According to PBEsol, Cu3AgP8 (P21) has a density of 4.66 g/cm³ and an energy above competing phases of 12 meV/atom.
According to r²SCAN, calcia (0001) (P6<sub>3</sub>/mmc) has an ionization energy of 4.54 eV.
According to Boltzmann equation in r2SCAN, IrThSb (P6<sub>3</sub>mc) has a share of the lattice thermal conductivity that is tunnelling between modes at 300 K by the Boltzmann equation in r2SCAN of 10.80 % and a mean width of the phonons, as a share of their frequency, at 300 K by the Boltzmann equation in r2SCAN of 4.49 %.
According to G₀W₀@HSE06, CuAl2Si2As5 (P1) (start: HSE06) has a least direct gap by G0W0 from HSE06 of 2.00 eV and an excess of the least direct gap over the band gap by G0W0 from HSE06 of 0.33 eV.
At the HSE06 level, zincblende ruthenium monocarbide shows a formation energy of 0.37 eV per atom.
At the strained cells' levels (r2SCAN, without spin-orbit coupling) level, AlGa<sub>4</sub>InN<sub>6</sub> (Pmm2) (temperature: 300, bands: hse06, carriers: holes, doping: 19) shows a holes' deformation potential of 2.9 eV.
At the r²SCAN level, TiTaO4 (Cmmm) shows a volume of 11.2 Å³ per atom.
At the r2SCAN+rVV10 level, CsRu(CN)3 (I-43m) shows a scattering efficiency of the strongest Raman line between 1800 and 2800 cm⁻¹ of 3016.7 10⁻⁹ per cm and steradian.
According to evGW0, chalcopyrite BeCN<sub>2</sub> has a calculated band gap of 6.01 eV.
At the r²SCAN level, TlSc2InTe3Se (R3m) shows a volume of 29.9 Å³ per atom.
According to r²SCAN, Li5BN4 (P4/mmm) has a magnetic moment of 0.00 μB per atom.
According to r2SCAN+rVV10, the (100) surface of MgIn (P4/mmm) has a surface energy of 0.78 J/m².
At the r2SCAN+rVV10 level, antimony tritelluride (P-3m1) shows a shear modulus of 16 GPa and a Young's modulus of 41 GPa. Experiment gives Sb2Te3 (R-3m) a shear modulus of 18 GPa (polycrystal, 300 K, resonant ultrasound) and a Young's modulus of 45 GPa (polycrystal, 300 K, resonant ultrasound).
At the HSE06 level, CuLuO<sub>2</sub> (R-3m) (temperature: 300) shows a lattice thermal conductivity in its best direction at 300 K by the Boltzmann equation in HSE06 of 34.63 W/(m K), a mean lattice thermal conductivity with one isotope of each element at 300 K by the Boltzmann equation in HSE06 of 27.60 W/(m K), a share of the heat-carrying phonons' scattering that is by four-phonon collisions at 300 K by the Boltzmann equation in HSE06 of 8.8 %, a free path beyond which half of the heat is carried at 300 K by the Boltzmann equation in HSE06 of 227.9 nm, a lattice thermal conductivity along a at 300 K by the Boltzmann equation in HSE06 of 23.61 W/(m K) and a lattice thermal conductivity along b at 300 K by the Boltzmann equation in HSE06 of 23.61 W/(m K).
According to r²SCAN, Ti<sub>2</sub>CsSbO<sub>6</sub> (P-1) has a magnetic moment of 0.00 μB per atom.
At the HSE06 level, Na2PdC4 (P21/c) shows a magnetic moment of 0.00 μB per atom.
At the r2SCAN+D4 level, Mo2Si3As3SeS3 (P-6) shows a bulk modulus of 41 GPa.
According to HSE06, SiB2S3 (R-3m) has a calculated band gap of 0.00 eV.
According to r2SCAN+D4, Ta<sub>4</sub>C<sub>3</sub>S<sub>2</sub> (P-3m1) has a formation energy of -0.90 eV per atom.
According to r²SCAN, Ti2MoCu (P4/mmm) (spin-orbit: if heavy) has a logarithmic mean energy of the phonons that couple in r2SCAN, with any correction for spin-orbit coupling of 16.8 meV, a London penetration depth without defects in r2SCAN, with any correction for spin-orbit coupling of 53 nm, a coherence length without defects in r2SCAN, with any correction for spin-orbit coupling of 86 nm, a spread of the superconducting gap over the Fermi surface in r2SCAN, with any correction for spin-orbit coupling of 75 % and a product of λ and the phonons' mean square energy in r2SCAN, with any correction for spin-orbit coupling of 277 meV².
According to HSE06, scandium orthoaluminate (R3m) has a lattice thermal conductivity in its best direction at 300 K by the Boltzmann equation in HSE06 of 23.00 W/(m K).
According to r²SCAN, BiBa<sub>3</sub>N<sub>4</sub> (Immm) has a bulk modulus of 33 GPa.
According to PBEsol, Ti2V5C4N3 (R-3m) has a phonon-limited resistivity at 300 K along the best direction of 53.00 μΩ cm, a ratio of the highest to the lowest resistivity by direction of 3.30, a phonon-limited resistivity at 77 K by Ziman's formula of 3.80 μΩ cm, a rise of the phonon-limited resistivity with temperature at 300 K of 0.478 % per K, a Drude lifetime of the electrons at 300 K of 15.0 fs and a plasma energy in PBEsol of 2.18 eV.
According to r²SCAN, Ti<sub>2</sub>LaLiTe<sub>6</sub> (Cmc2<sub>1</sub>) has a shear modulus of 16 GPa and a Young's modulus of 42 GPa.
According to LDA, Ga<sub>3</sub>CuSr (I4mm) has a volume of 18.4 Å³ per atom.
At the r²SCAN level, Ca3LaIr (Cmcm) shows a width of the hyperbolic range of photon energy of 0.00 eV, a chroma C* of 8, a lightness L* of 77, a redness a* of 5, a yellowness b* of 7 and a least plasma energy over polarisations of 2.29 eV.
At the PBEsol level, Ta<sub>2</sub>O<sub>3</sub>N (Pn-3m) shows a bulk modulus of 312 GPa.
At the r2SCAN+rVV10 level, CaYbCdSb2 (Cmc21) shows a shear modulus of 24 GPa and a Young's modulus of 59 GPa.
According to r²SCAN, Sn<sub>3</sub>Ga<sub>4</sub>Os<sub>8</sub>Ge<sub>6</sub> (C2/c) has a formation energy of -0.02 eV per atom.
At the r2SCAN+rVV10 level, the (10-10) surface of Pt2Hg (P-3m1) shows a work function of 4.95 eV.
According to r²SCAN, La<sub>2</sub>SiP<sub>2</sub>S<sub>2</sub> (Imma) has a magnetic moment of 0.00 μB per atom.
At the r²SCAN level, Mn<sub>3</sub>Te (Pmmn) shows a formation energy of -0.17 eV per atom.